First-principles data

ZrZnIn<sub>2</sub>N<sub>4</sub> (Pm) by DFT (r2SCAN) → lowest Γ-point phonon frequency excluding acoustic modes (imaginary reported as negative) 88.87 1/cm
ScLaS<sub>3</sub> (Cmcm) by DFT (r2SCAN) → crystallographic density D<sub>x</sub> 4.171 g cm⁻³, average distance from each atom to its closest neighbor 2.627 angstrom, a-axis length 3.866 angstrom, unit-cell parameter b 12.32 angstrom, unit cell dimension c 9.366 angstrom, average nearest-neighbor distance at the 6-coordinate Sc site 2.588 angstrom
Mo<sub>2</sub>N (R-3m) by DFT (r2SCAN) → cell volume per atom 12 Å^3/atom; vs observed: Mo2N (I41/amd): volume = 11.76 Å³/atom (diffraction)
ordered HgS<sub>0.5</sub>Se<sub>0.25</sub>Te<sub>0.25</sub> (C2/m) by TM (remark: doubtful: it includes the strain energy of another functional's geometry) → E<sub>form</sub> -0.1 eV per atom
CdK<sub>2</sub>F<sub>6</sub> (Fm-3m) by rSCAN (remark: doubtful: a missing or small moment may come from starting with too little spin, or none) → DOS within ~0.2 eV of E<sub>F</sub> 0.870 states/eV per atom
AgKRbAs (P2<sub>1</sub>/m) by DFT (r2SCAN) → E<sub>form</sub> -0.5 eV per atom
RuCuSrGe<sub>2</sub> (I-4m2) by PBEsol+DMFT → largest long-lived d-shell local moment in the paramagnetic state 0.147 Bohr magnetons, largest unscreened (instantaneous) d-shell local moment 1.461 Bohr magnetons, quasiparticle mass enhancement 1.113
AgKF<sub>2</sub> (R-3m) by PET-MAD-S 1.6+D3(BJ) (machine-learned potential) → cell volume per atom 21 Å^3/atom
VZrAs (I4/mmm) by MGGAC → DOS within ~0.2 eV of E<sub>F</sub> 0.562 states/eV per atom
In<sub>2</sub>TaTi<sub>3</sub> (P-3m1) by optPBE-vdW → cell volume per atom 19 Å^3/atom
NaSbSe<sub>3</sub> (C2/m) by HISS+SOC → calculated smallest valence-to-conduction band gap at the same k-point 2.178 eV
PdCoMn<sub>4</sub>V<sub>6</sub> (I4/mmm) by PET-OMat-S (machine-learned potential) → cell volume per atom 12 Å^3/atom
BiVNbTi (I4/mmm), +1% biaxial strain parallel to (100), zero out-of-plane strain by DFT (r2SCAN) → calculated E<sub>g</sub> 0.0 eV
Zn2Hg4STe5 (P3m1) by PBE0 → calculated smallest valence-to-conduction band gap at the same k-point 0.535 eV
PtMoNb<sub>2</sub> (Fm-3m) by hybrid DFT (HSE06) → DOS within ~0.2 eV of E<sub>F</sub> 1.044 states/eV per atom, Fermi-surface average of v<sub>F</sub> 3.651 10⁵ m/s
MgZr<sub>2</sub>ScN (P4/mmm), +2.4% isotropic strain within the (001) plane by hybrid DFT (HSE06) → cell volume per atom 19 Å^3/atom
VZrCrRu (P4mm) by WC → DOS within ~0.2 eV of E<sub>F</sub> 0.788 states/eV per atom, Fermi-surface average of v<sub>F</sub> 3.444 10⁵ m/s, electron spin polarization in an energy window around E<sub>F</sub> -12.06 %, highest spin magnetic moment among all atomic sites 0.635 Bohr magnetons
LaCu2SiAs (I4mm) by DFT (LDA) → calculated E<sub>g</sub> 0.0 eV
Ni<sub>2</sub>PdHfGe<sub>2</sub> (P4mm), +3% isotropic strain within the (001) plane by vdW-DF2 → DOS within ~0.2 eV of E<sub>F</sub> 0.898 states/eV per atom
AlAs (P42/mnm) by r2SCAN+D3(BJ) (remark: doubtful: it includes the strain energy of another functional's geometry) → E<sub>form</sub> -0.5 eV per atom; vs observed: AlAs (F-43m): formation enthalpy = -120 kJ/mol
TiBe<sub>5</sub> (P6/mmm) by DFT-PBEsol → basal-plane resistivity scaling figure of merit (ρ<sub>0λ</sub>) 15.81 10⁻¹⁶ Ω m², bulk resistivity × MFP, c direction 21.63 10⁻¹⁶ Ω m², ν<sub>H</sub> 0.110, v<sub>L</sub> (polycrystal) 10.62 km/s, S-wave velocity of the polycrystalline material 7.030 km/s, θ<sub>D</sub>^el 1090 K
tetrataenite (FeNi), -1.5% uniaxial deformation along [100] by r2SCAN+SOC → net magnetic moment μ 1.7 μ_B/atom; vs observed: unstrained Fe0.5Ni0.5 (alloy, Fm-3m): saturation moment per atom = 1.56 μB (single crystal, 300 K, disordered, volume magnetization)
Ti4WMo3C4 (R3m) by PET-MAD-S 1.6 (machine-learned potential) (remark: doubtful: the cell is unstable against strain in DFT) → C<sub>44</sub> 73.70 GPa, ν<sub>H</sub> 0.318, v<sub>L</sub> (polycrystal) 6.553 km/s, S-wave velocity of the polycrystalline material 3.388 km/s, θ<sub>D</sub>^el 486.4 K
Cu2Al3 (P-3m1), -1% uniaxial strain along [11-20] by PET-MAD-S 1.6 (machine-learned potential) → lowest Γ-point phonon frequency excluding acoustic modes (imaginary reported as negative) 126.7 1/cm